Mo2W5Ta5 (P4/mmm)
functional: r2SCAN meta-GGA
shear elastic modulus: 102 GPa
Young's modulus of elasticity: 270 GPa

vacancy-ordered double perovskite cesium hexachlorotungstate(IV) (Fm-3m)
functional: HSE06 hybrid DFT
calculated band gap: 1.42 eV

tetragonal copper(I) sulfide, temperature: 900, bands: hse06, carriers: electrons, doping: 19
functional: strained cells' stresses (r2SCAN)
longitudinal modulus used as AMSET input: 146 GPa

Sr2SnO4 (P42/ncm)
functional: HSE06 hybrid DFT
net magnetic moment μ: 0.00 μ_B/atom

Fe6ZrGe4(01-12) surface (R-3m)
functional: r2SCAN meta-GGA
E_vac − EF: 4.65 eV

TiZrCa2Si2O10 (P-1)
functional: r2SCAN meta-GGA
formation energy: -3.38 eV per atom

AlBa3O5 (Pnma), temperature: 300
functional: Boltzmann equation in r2SCAN
mean relative phonon linewidth at room temperature (r2SCAN): 3.6 %

Li4NCl (R-3m)
functional: HSE06 hybrid DFT
calculated band gap: 2.87 eV

Bi3Sr3Ba2 (P63/mcm)
functional: r2SCAN meta-GGA
remark: the magnetic order is undecided
highest magnetic moment on any atom: 0.05 Bohr magnetons
μ_0M_s: 0.03 T
spin polarization ratio at the Fermi energy (absolute value): 5 %

In3TeSe3 (R-3)
functional: HSE06 hybrid DFT
calculated band gap: 0.00 eV

TiSnO4 (Cmmm)
functional: G0W0 from r2SCAN, with spin-orbit coupling where it matters, at 300 K
conduction-band density of states mass from G₀W₀: 0.72 m_0

Sc2TeSe2 (Immm)
functional: HSE06 hybrid DFT
net magnetic moment μ: 0.00 μ_B/atom

sinoite (disilicon dinitride oxide)
functional: r2SCAN+rVV10
formation energy: -1.87 eV per atom
experiment: formation enthalpy -888 kJ/mol, or -1.84 eV/atom (powder, 298.15 K, Knudsen-cell mass spectrometry)

Cu2MgSiS4 (Pmn21)
functional: HSE06 hybrid DFT
net magnetic moment μ: 0.00 μ_B/atom

AgGaTeSe (I212121)
functional: HSE06 hybrid DFT
formation energy: -0.48 eV per atom

AgGaTe2 (I-42d)
functional: a fit to the RPA's screening (on r2SCAN's bands)
range-separation parameter of the model dielectric function: 1.15 Å⁻¹

InScN2 (P-4m2)
functional: HSE06 hybrid DFT
calculated band gap: 2.29 eV

Bi2Pd2Sr (P21/m)
functional: G0W0 from r2SCAN
G0W0 electron lifetime at 2 eV: 10.4 fs
G0W0 electron inelastic scattering length at 2 eV: 6.6 nm
G0W0 electron inelastic scattering length at 5 eV: 1.09 nm
G0W0 quasiparticle lifetime of holes 2 eV below the Fermi level: 6.7 fs
G0W0 hole inelastic mean free path at 2 eV: 1.8 nm

OsMo2B2 (Pnnm)
functional: r2SCAN meta-GGA
D_calc: 12.09 g/cm³
decomposition energy (negative if stable): 50 meV/atom
cohesion energy: 6.72 eV per atom
density of states at the Fermi energy: 0.56 per eV per atom

Ga2Sr3O6(0001) surface (R-3)
functional: r2SCAN meta-GGA
surface energy per unit area: 0.95 J/m²

Ti6SnSb (Pm-3)
functional: r2SCAN, from the optical spectrum
ħω_p (Drude): 2.75 eV

K3AsSe3 (P213)
functional: strained cells' levels (r2SCAN, without spin-orbit coupling)
valence-band deformation potential: 1.2 eV

BaY2Se4 (Pnma)
functional: r2SCAN+rVV10
κL along the highest-κ direction at room temperature (r2SCAN, BTE): 4.08 W/(m K)

Sc3TlN2 (P63/mmc)
functional: r2SCAN meta-GGA
shear elastic modulus: 90 GPa
Young's modulus of elasticity: 219 GPa

MoGaF6 (R-3)
functional: r2SCAN+U
formation energy: -2.86 eV per atom

Pb3Co2La9 (P-3m1)
functional: r2SCAN meta-GGA
D_calc: 7.60 g/cm³
decomposition energy (negative if stable): 22 meV/atom
cohesion energy: 4.26 eV per atom
density of states at the Fermi energy: 0.79 per eV per atom

InAgGeS4 (I-4)
functional: r2SCAN+rVV10
formation energy: -0.49 eV per atom

HgAg4Ge2S7 (Cc)
functional: r2SCAN+rVV10
bulk modulus K: 54 GPa

CrHg3O6 (P-1)
functional: r2SCAN+rVV10
formation energy: -1.00 eV per atom

Zn2GeSiP4 (I-4)
functional: r2SCANh
calculated band gap: 1.91 eV

In2AsP (I-42d), (101) surface
functional: r2SCAN+rVV10
surface energy per unit area: 0.97 J/m²

Ga2LaCa (Amm2)
functional: r2SCAN+rVV10
D_calc: 4.91 g/cm³
decomposition energy (negative if stable): 28 meV/atom
cohesion energy: 3.74 eV per atom
density of states at the Fermi energy: 0.69 per eV per atom